Calculated properties

V₂O₂F (I4/mmm, tetragonal) was studied in r²SCAN+rVV10, where its ΔHf equals -2.72 eV per atom. Mn₃Cu₃GeAs₂ (P6̄2m, hexagonal) was studied in r²SCAN, where its net spin moment equals 0.00 μ_B/atom. K₂Sr₂W₃O₁₂ (P1, triclinic) was studied in r²SCAN, where its shear modulus equals 11.5 GPa and its E equals 30 GPa. LiCuF₄ (Cmc2₁, orthorhombic) was studied in r²SCAN, where its ρ equals 3.53 g cm⁻³, its energy above the convex hull of competing phases equals 62 meV/atom and its cohesive energy per atom equals 3.63 eV per atom. GdMgZn (P6̄2m, hexagonal) was studied in GGA-PBE, where its ρ equals 5.85 g cm⁻³, its energy above the convex hull of competing phases equals -15 meV/atom, its cohesive energy per atom equals 2.37 eV per atom and its D(EF) equals 0.77 per eV per atom. Within r²SCAN, LiAlSeBr2 (C2221) is found to have a ΔHf of -1.38 eV per atom. Within r²SCAN, Cs₂CeInCl₆ (Fm3̄m, cubic) is found to have a ρ of 3.18 g cm⁻³, an energy above the convex hull of competing phases of 52 meV/atom and a cohesive energy per atom of 3.73 eV per atom. Within PBEsol+DMFT at 600 K with no U on the anions, β-MnO₂ (P4₂/mnm, tetragonal) (double counting: following, kelvin: 600) is found to have a minimum of the magnetic-ion character at the VBM and at the CBM (DMFT, 0 if gapless or if the gap is set by a wide band) of 51 %. Within r²SCAN, Ba2CdReO6 (Fm-3m) is found to have a maximum magnetic moment on an individual atom of 0.45 μB, a saturation magnetisation μ_0M_s of 0.08 T and an energy by which FM order is favored over the best competing order of 11 meV per magnetic atom. Experimentally, Ba2CdReO6 (I4/m) has a saturation moment per atom of 0.021 μB (polycrystal, 2 K, magnetometry at 7 T). K₃CoO₂ (P4₂/mnm, tetragonal) was studied in r²SCAN+U, where its cell volume per atom equals 21.4 Å³ per atom. Li₅Fe₄O₉ (C2/m, monoclinic) was studied in r²SCAN+U, where its ΔHf equals -1.84 eV per atom. HgNiO₂ (P6₃/mmc, hexagonal) was studied in r²SCAN+rVV10, where its ΔHf equals -0.83 eV per atom. TlFeF₄ (P4/mmm, tetragonal) was studied in r²SCAN+U, where its cell volume per atom equals 16.1 Å³ per atom. Hf₂Ni₂₁Be₆ (Fm3̄m, cubic) was studied in r²SCAN (remark: the magnetic order is undecided), where its maximum magnetic moment on an individual atom equals 0.58 μB, its saturation magnetisation μ_0M_s equals 0.12 T and its magnitude of the spin polarization at the Fermi level equals 57 %. Within HSE, LiCu3S2 (C2/m) is found to have a calculated bandgap of 1.41 eV. Within r²SCAN, La₃Ta₂N₆ (I4/mmm, tetragonal) is found to have a ρ of 8.57 g cm⁻³, an energy above the convex hull of competing phases of -154 meV/atom, a cohesive energy per atom of 6.77 eV per atom and a D(EF) of 0.16 per eV per atom.